- CsGeI2Br in Pmmm, at 0.5 GPa: PW91 average volume per atom 39.4 Å3/atom
- trigonal Mo₂SeTe₇W₂ in P3m1, +1.2% shear deformation between [1-100] and [0001]: rev-vdW-DF2 elastic strain energy 0.219 meV atom⁻¹, τ 0.227 GPa
- NaNbO2S in P4/mmm, at 10 GPa: B3LYP+D3(BJ) computed band-gap energy 2.12 eV
- SnGe4Si7 in Cm, +1.5% uniaxial strain along [010]: DFT (r2SCAN) hole effective mass (harmonic mean over directions) 0.165 m₀, elastic strain energy 2.255 meV atom⁻¹, axial stress under uniaxial loading (tensile positive) 2.168 GPa
- B3 MgO: DFT (PBEsol) Voigt–Reuss–Hill shear modulus 46.23 GPa, E_Hill 123.1 GPa, second-order elastic constant C11 147.9 GPa, second-order elastic constant C12 108.9 GPa, second-order elastic constant C44 81.34 GPa; vs measured: MgO (Fm-3m): Young's modulus = 310 GPa (ceramic, typical value); MgO (periclase, Fm-3m): shear modulus = 132 GPa (298 K, polycrystalline average)
- orthorhombic Si₄TaTi₂Zr in Pmmm: DFT (PBEsol) density of states within about 0.2 eV of the Fermi energy 0.528 states/eV per atom
- δ1-MoN, -1.5% isotropic strain within the (0001) plane: DFT (PBEsol) softest optical mode frequency at q = 0 (negative if unstable) 519.5 1/cm
- monoclinic As₂Se₃ in C2/m, +1.5% isotropic strain within the (100) plane: PBE+D3(BJ) elastic strain energy 3.070 meV atom⁻¹, half-trace of the in-plane stress tensor (compression negative) 1.446 GPa
- orthorhombic Ge₂NbSi₂Ti₃ in Pmmm, uniaxial ε_[010] = +2.25%, ε⊥ = 0: PET-OMat-S (machine-learned potential) elastic strain energy 3.671 meV atom⁻¹, axial stress under uniaxial loading (tensile positive) 3.333 GPa
- TaSi4C5 in P3m1: MACE-MPA-0 (machine-learned potential) (remark: without LO-TO splitting) highest Γ-point phonon frequency 819 1/cm
- hexagonal BGa₃Mn₅ in P6₃/mcm: DFT (PBE) largest on-site spin moment 2.540 Bohr magnetons
- tetragonal OSZr in P4/nmm: DFT (PBE) average volume per atom 13.9 Å3/atom; vs measured: OSZr (P213): volume = 15.40 Å³/atom (diffraction)
- tetragonal GeO₄W in P4/mmm: MACE-MPA-0 (machine-learned potential) (remark: without LO-TO splitting) highest Γ-point phonon frequency 552 1/cm
- orthorhombic S₄SnTa in Cmmm: MACE-MPA-0 (machine-learned potential) (remark: doubtful: it relaxed to a cell whose proportions differ from the given one's by over 8%) average volume per atom 22.8 Å3/atom
- tetragonal O₈SiSnZn₄ in I-4, in the Zn₄GeSiO₈ lattice: DFT (r2SCAN) me* 0.30 m₀
- monoclinic Ge₇Ta₆W in C2/m: MACE-MPA-0 (machine-learned potential) average volume per atom 17.7 Å3/atom
- monoclinic BaC₂Cl₂N₂S₂Sn in Pm: DFT (PBEsol) (remark: doubtful) hole effective mass (harmonic mean over directions) 0.950 m₀
- tetragonal InN₅Sc₄ in I4/mmm, +0.75% isotropic strain within the (001) plane: SevenNet-l3i5+D3(BJ) (machine-learned potential) elastic strain energy 1.658 meV atom⁻¹, half-trace of the in-plane stress tensor (compression negative) 2.993 GPa
- CsCl-type BiIn: DFT (LDA) average volume per atom 27.8 Å3/atom; vs measured: BiIn (P4/nmm): volume = 29.88 Å³/atom (diffraction)
- MoS3, sheet, +0.75% uniaxial strain along a shortest lattice vector: hybrid DFT (HSE06) (remark: doubtful: the cells may differ in a second way, such as a distortion that only some of them made, so their differences needn't come from the stated change) computed smallest direct gap 2.180 eV
- hexagonal Fe₃GeZr₂ in P6₃/mmc, uniaxial ε_[0001] = +3%, ε⊥ = 0: DFT (PBE) net magnetization 0.70 μB/atom
- CsKGe2Cl6 in P4/mmm, at 6 GPa: DFT (PBEsol) dilatation ΔV/V -13.20 %
- S₂Zr, freestanding sheet: DFT (PBEsol) softest optical mode frequency at q = 0 (negative if unstable) 159.5 1/cm
- SrCa3Si8 in C222, -3.6% uniaxial strain along [010]: PBE+D3(BJ) density of states within about 0.4 eV of the Fermi energy 0.302 states/eV per atom
- rhombohedral InS₂Tl in R-3m: DFT (PBE) me* 0.25 m₀
- Li2TaNbO6 in R3: WC computed smallest direct gap 3.329 eV
- beta-Si₂Sr in I4₁/amd, +1.5% isotropic strain within the (001) plane: revTPSS density of states within about 0.2 eV of the Fermi energy 0.283 states/eV per atom
- MgZr2O5 in Cmcm, -0.75% biaxial strain in the (001) plane: DFT (PBEsol) cell parameter a 3.935 Å, unit-cell parameter b 10.28 Å, lattice parameter c 10.48 Å, mass per unit volume 4.492 g/cm³, mean NN distance 2.016 Å, shortest Mg–X distance (X in the first shell) 2.003 Å
- rhombohedral AlInO₃ in R-3c, +1% isotropic strain within the (0001) plane: DFT (PBE) perpendicular strain ε⊥ along the (0001) normal -0.575 %
- MoO₆W, freestanding sheet, uniaxially strained by +2.4% along a shortest lattice vector: PW91 computed band-gap energy 0.83 eV
- Rb5Hg3 in P3m1: DFT (PBEsol) density of states within about 0.2 eV of the Fermi energy 0.661 states/eV per atom
- tetragonal NbSi₄Ti in I4/mmm: MACE-MPA-0 (machine-learned potential) Voigt–Reuss–Hill shear modulus 72.08 GPa, E_Hill 185.4 GPa, second-order elastic constant C11 231.8 GPa, second-order elastic constant C12 60.29 GPa, second-order elastic constant C13 122.8 GPa, second-order elastic constant C33 248.1 GPa